Ba2MgCu (R3m), on the lattice of Ba2MgPd by optB88-vdW => theoretical bandgap energy 0.00 eV
YAlCO (#186) by DFT-PBEsol => harmonic mean of the directional hole effective masses 0.637 m_e, Hill-averaged shear modulus G$_H$ 103.2 GPa, VRH-averaged elastic modulus E 255.3 GPa, C$_{11}$ 300.1 GPa, C$_{12}$ 80.85 GPa
BaCdOSe (#186) by rMS-RPBEl => formation energy -1.62 eV per atom
chalcopyrite MgSiP$_2$, at the lattice parameters of CdSiP$_2$ by DFT-r2SCAN (remark: without LO-TO splitting) => ω$_{max}$(Γ) 467 cm^-1
Cu2GaBS4 (I-4) by DFT-r2SCAN => lowest optical-branch frequency at the BZ center (negative for an imaginary mode) 89.07 cm^-1, isotropic average of the lattice thermal conductivity tensor at 300 K 7.012 W m⁻¹ K⁻¹, phonon thermal conductivity perpendicular to the c-axis at 300 K 6.755 W m⁻¹ K⁻¹, lattice contribution to the c-axis thermal conductivity at 300 K 7.527 W m⁻¹ K⁻¹, average lattice thermal conductivity of the isotopically pure crystal at 300 K 7.090 W m⁻¹ K⁻¹
Rh$_2$CuAl (#123) by DFT-r2SCAN => lowest optical-branch frequency at the BZ center (negative for an imaginary mode) 99.94 cm^-1
HfZrTa2Ge2 (I4mm) by r²SCAN+SOC => formation energy -0.67 eV per atom
Mg$_5$ZnO$_6$ (#123) by DFT-PBEsol => lowest optical-branch frequency at the BZ center (negative for an imaginary mode) 120.8 cm^-1, isotropic average of the lattice thermal conductivity tensor at 300 K 20.62 W m⁻¹ K⁻¹, phonon thermal conductivity perpendicular to the c-axis at 300 K 23.97 W m⁻¹ K⁻¹, lattice contribution to the c-axis thermal conductivity at 300 K 13.93 W m⁻¹ K⁻¹, average lattice thermal conductivity of the isotopically pure crystal at 300 K 21.64 W m⁻¹ K⁻¹
MoSe2 (P-6m2) by DFT (LDA) => atomic volume 21.5 Å³/atom
FeMn (#221) by PBEsol+DMFT => long-time d-shell moment in the paramagnet (maximum over sites) 2.598 μB, largest unscreened (instantaneous) d-shell local moment 3.066 μB
Sn$_2$SiGeO$_8$ (#119) by rVV10 => theoretical bandgap energy 1.12 eV
GaB$_7$N$_8$ (#156) by DFT-r2SCAN => isotropic average of the lattice thermal conductivity tensor at 300 K 116.1 W m⁻¹ K⁻¹, phonon thermal conductivity perpendicular to the c-axis at 300 K 111.6 W m⁻¹ K⁻¹, lattice contribution to the c-axis thermal conductivity at 300 K 125.1 W m⁻¹ K⁻¹, average lattice thermal conductivity of the isotopically pure crystal at 300 K 134.2 W m⁻¹ K⁻¹
CaSn$_2$Se$_2$S (#38) by DFT-r2SCAN => highest phonon frequency at q = 0 for the cell used in the calculation 209.4 cm^-1
B20 NiSi (#198), -2.4% strain applied along the [001] axis by DFT-HSE06 (remark: without LO-TO splitting) => ω$_{max}$(Γ) 391 cm^-1; vs lab value: NiSi (Pnma): highest zone-centre phonon 398 cm⁻¹ (film, Raman scattering at room temperature)
Ta3Fe3Ni3AlGa2 (Imm2) by SevenNet-0 (machine-learned potential) => atomic volume 13.2 Å³/atom
Ba$_3$PCl$_3$ (#221) by DFT-PBEsol => formation energy -2.07 eV per atom
KVOBr$_3$Cl (#1) by TM (remark: doubtful: it includes the strain energy of another functional's geometry) => formation energy -1.56 eV per atom
Sc$_2$NbGaC (#123) by DFT (LDA) => mean density of states in a window of roughly ±0.2 eV centred on E$_F$ 0.569 states/eV per atom
AlB4N5 (R3m) by MGGAC => theoretical bandgap energy 3.79 eV
K$_3$TaSeTe$_3$ (#160), +0.8% strain applied along the [1-100] axis by MACE-MPA-0 (machine-learned potential) => lowest optical-branch frequency at the BZ center (negative for an imaginary mode) 44.15 cm^-1
KTaO3 (Pm-3m), started as Pm-3m by DFT-HSE06 => theoretical bandgap energy 3.52 eV; vs lab value: band gap 3.6 eV (powder, diffuse reflectance absorption spectroscopy)
LiBa$_2$TiO$_6$ (#225) by SOGGA (remark: doubtful: a missing or small moment may come from starting with too little spin, or none) => net magnetic moment μ 0.00 Bohr magnetons per atom
Mg2LaAs2 (P-3m1) by DFT (LDA) (remark: without LO-TO splitting) => ω$_{max}$(Γ) 280 cm^-1
CaMgAgAu (Cm) by r²SCAN+D3(BJ) => mean density of states in a window of roughly ±0.4 eV centred on E$_F$ 0.434 states/eV per atom
Sc$_2$InAlN$_4$ (#160) by DFT-PBEsol => θ$_D$ from elastic constants 738.0 K
Ba$_2$H$_3$I (#164) by DFT (LDA) => static ε$_r$ 10.6
HfPb$_2$GeO$_8$ (#71) by DFT-PBEsol (remark: doubtful: the gap is so narrow that the bands may be inverted) => harmonic mean of the directional hole effective masses 1.780 m_e
CdY2PbO6 (R3), on the lattice of CdBi2PbO6 by DFT-PBEsol (remark: without LO-TO splitting) => ω$_{max}$(Γ) 512 cm^-1
CGe$_2$Si$_5$ (#121) by DFT-PBEsol => lowest optical-branch frequency at the BZ center (negative for an imaginary mode) 136.1 cm^-1
In$_4$N$_2$PAs (#6) by SCAN => mean density of states in a window of roughly ±0.2 eV centred on E$_F$ 0.136 states/eV per atom
Sc$_2$Rh$_6$B (#225) by PET-MAD-S 1.6 (machine-learned potential) => Hill-averaged shear modulus G$_H$ 78.53 GPa, VRH-averaged elastic modulus E 208.6 GPa, C$_{11}$ 293.0 GPa, C$_{12}$ 157.4 GPa, C$_{44}$ 86.63 GPa, ν (Hill average) 0.328
Cs$_3$SbS$_3$ (#160) by DFT-PBEsol => bulk modulus B 12 GPa